Simulation summary

- monoclinic SiO2 (#9): vdW-DF-cx volume 13.5 Å3/atom; vs expt.: volume = 14.65 Å³/atom (diffraction)
- Sc2Ga (P63/mmc): DFT (r2SCAN) volume 20.4 Å3/atom
- tetragonal SnZnS2 (#123): vdW-DF-C09 volume 20.2 Å3/atom
- rhombohedral Ga2AsBr (#160): DFT (LDA) volume 26.2 Å3/atom
- Ga5Sb4As (R3m): DFT (LDA) volume 26.7 Å3/atom
- triclinic ordered Zr0.25Ti0.75O2 (#1), biaxial ε_∥ = -1%, (001) plane: DFT-PBE volume 12.3 Å3/atom
- cubic ordered Si0.25Ge0.75C (#215), -1% uniaxial deformation along [001]: SevenNet-0 (machine-learned potential) volume 11.7 Å3/atom
- α′-CoFe, +1% uniaxial deformation along [111]: EAM (force field) volume 11.4 Å3/atom; vs expt.: unstrained CoFe (Pm-3m): volume = 11.66 Å³/atom (diffraction)
- ScInN2 (Cm): RPBE volume 15.7 Å3/atom
- monoclinic Mg2ZnO3 (#12), biaxial ε_∥ = -2%, (010) plane: DFT-PBE volume 9.5 Å3/atom
- orthorhombic SnGeSi2Se8 (#47): MACE-MPA-0 (machine-learned potential) volume 24.2 Å3/atom
- ZB InP: PET-OMAD-S+D3(BJ) (machine-learned potential) volume 24.7 Å3/atom; vs expt.: volume = 25.27 Å³/atom (diffraction)
- orthorhombic ordered PtGe0.5Si0.5 (#31), under 10 GPa: DFT-PBE volume 15.3 Å3/atom
- rhombohedral AuInTe2 (#160): DFT-PBE volume 34.8 Å3/atom
- monoclinic GdTaO4 (#13), biaxial ε_∥ = +3%, (001) plane: PET-OMat-S (machine-learned potential) volume 13.5 Å3/atom; vs expt.: unstrained GdTaO4 (P2/c): volume = 12.61 Å³/atom (diffraction)
- triclinic Na4SiO4 (#2), -2% uniaxial deformation along [010]: DFT-PBE volume 13.2 Å3/atom; vs expt.: unstrained Na4SiO4 (P-1): volume = 12.71 Å³/atom (diffraction)